At the GGA-PBEsol level, BAlN2 (P3m1) shows a mass density of 3.330 g/cc, an average nearest-neighbor distance ⟨d_NN⟩ of 1.641 Å, an a-axis lattice constant of 2.850 Å, a c lattice constant of 4.664 Å and an avg. NN distance at the B site (4 neighbors) of 1.676 Å.
According to r²SCAN, Hf2AlNbN4 (I-4m2) has a mass density of 10.29 g/cc, an average nearest-neighbor distance ⟨d_NN⟩ of 2.106 Å, an a-axis lattice constant of 4.433 Å, a c lattice constant of 8.755 Å and an avg. NN distance at the Al site (6 neighbors) of 2.136 Å.
According to GGA-PBEsol, Hf2ZrTiN4 (I-4m2) has a mass density of 10.35 g/cc, an average nearest-neighbor distance ⟨d_NN⟩ of 2.213 Å, an a-axis lattice constant of 4.460 Å, a c lattice constant of 8.902 Å and an avg. NN distance at the Ti site (6 neighbors) of 2.224 Å.
At the r²SCAN level, Rb2PtSi2 (P-3m1) shows a mass density of 3.440 g/cc, an average nearest-neighbor distance ⟨d_NN⟩ of 2.712 Å, an a-axis lattice constant of 5.968 Å, a c lattice constant of 6.607 Å and a mean distance between the Si site and its first-shell neighbors of 2.103 Å.
At the GGA-PBEsol level, full-Heusler LiPd2Ge shows a mass density of 9.034 g/cc, an average nearest-neighbor distance ⟨d_NN⟩ of 2.594 Å, an a-axis lattice constant of 5.991 Å and an avg. NN distance at the Ge site (8 neighbors) of 2.594 Å. Experiment gives it a = 6.01 Å (Heusler (L2_1A type), X-ray diffraction).
According to GGA-PBEsol, TiZr2N3 (I4/mmm) has a mass density of 6.798 g/cc, an average nearest-neighbor distance ⟨d_NN⟩ of 2.171 Å, an a-axis lattice constant of 3.156 Å, a c lattice constant of 13.35 Å and an avg. NN distance at the Ti site (6 neighbors) of 2.215 Å.
According to GGA-PBEsol, BaSrMg4Sb4 (C2/m) has a mass density of 4.375 g/cc, an average nearest-neighbor distance ⟨d_NN⟩ of 2.976 Å, an a-axis lattice constant of 17.82 Å, a b-axis length of 4.739 Å, a c lattice constant of 8.186 Å and a β (conventional cell) of 117.3 degrees.
At the GGA-PBEsol level, NaMg5 (P-62m) shows a mass density of 1.678 g/cc, an average nearest-neighbor distance ⟨d_NN⟩ of 3.199 Å, an a-axis lattice constant of 5.621 Å, a c lattice constant of 5.227 Å, an average distance d_avg from Na to the 12 nearest atoms of 3.251 Å and an average distance d_avg from Mg to the 12 nearest atoms of 3.227 Å.
According to GGA-PBEsol, CaTl3 (Pm-3m) has a mass density of 10.03 g/cc, an average nearest-neighbor distance ⟨d_NN⟩ of 3.369 Å, an a-axis lattice constant of 4.764 Å and an avg. NN distance at the Ca site (12 neighbors) of 3.369 Å. When it is measured, a = 4.804 Å (ordered Cu3Au type).
According to GGA-PBEsol, HgZnSe2 (P3m1) has a mass density of 6.880 g/cc, an average nearest-neighbor distance ⟨d_NN⟩ of 2.503 Å, an a-axis lattice constant of 4.145 Å, a c lattice constant of 6.877 Å and an avg. NN distance at the Hg site (4 neighbors) of 2.628 Å.
At the GGA-PBEsol level, B2 MgAu shows a mass density of 10.62 g/cc, an average nearest-neighbor distance ⟨d_NN⟩ of 2.822 Å, an a-axis lattice constant of 3.259 Å and an avg. NN distance at the Au site (8 neighbors) of 2.822 Å. In the lab, MgAu (Pm-3m) shows a = 3.266 Å (CsCl type (B2)).
At the GGA-PBEsol level, Li2AuIn (F-43m) shows a mass density of 8.143 g/cc, an average nearest-neighbor distance ⟨d_NN⟩ of 2.784 Å, an a-axis lattice constant of 6.428 Å and an avg. NN distance at the Au site (8 neighbors) of 2.784 Å. When it is measured, a = 6.466 Å (diffraction).